| crystal | symmetry | system | method | remark | result | experimental value |
|---|---|---|---|---|---|---|
| ZrPtSi | P63mc | (10-10) surface, 14.6 Å film | GGA-PBEsol | - | surface energy 2.34 J/m² | - |
| PtTe | R3̄m | - | LDA | - | density of states within about 0.4 eV of the Fermi level 0.447 states/eV per atom | - |
| CdAlCl₄ | P1̄ | - | rev-vdW-DF2 | - | electron effective mass 0.73 electron masses | - |
| Mg₂HgZn₂Te₅ | Imm2 | - | r²SCAN | - | formation energy -0.68 eV per atom | - |
| 1T-PtS2 | P-3m1 | - | r2SCAN+D3(BJ) | doubtful | hole mass (harmonic mean over directions) 1.203 m_e | - |
| rutile-like CoC₄N₆ | - | - | mBEEF | - | largest spin moment on one atom 0.915 μB | ordered moment = 2.67 μB (for Co, neutron powder diffraction) |
| NaSe | P6₃/mmc | - | HSE | - | calculated smallest direct gap 1.473 eV | - |
| RhPdNiAl | F4̄3m | - | HSE | doubtful: the run may have ended in a false, metastable or unconverged electronic or spin state | density of states within about 0.4 eV of the Fermi level 0.575 states/eV per atom; spin polarisation near the Fermi level -75.16 %; largest spin moment on one atom 1.107 μB | - |
| Au₃Ag₈(100) surface | C2/m | 13.1 Å thick film | r²SCAN | - | mean distance to the nearest neighbour 2.850 Å; distance between the film's outermost nuclei 12.63 Å; shortest distance between two atoms 2.766 Å | - |
| Rh₂Pd | P3̄m1 | - | r²SCAN | - | density of states within about 0.2 eV of the Fermi level 1.579 states/eV per atom; mean Fermi velocity 3.671 10⁵ m/s | - |
| YAsTe | Pnma | Bi at the Te position, 1 out of 8 | PET-OMAD-S+D3(BJ) (machine-learned potential) | - | substitution energy 1.69 eV | - |
| MgZnGa₄O₈ | R3m | neutral O self-interstitial, 28-atom host supercell | HSE | - | calculated widest gap near the Fermi level 3.805 eV; calculated gap between filled and empty levels 3.805 eV | undoped Zn0.5Mg0.5Ga2O4 (alloy, spinel, Fd-3m): optical gap = 4.75 eV (single crystal, optical absorption) |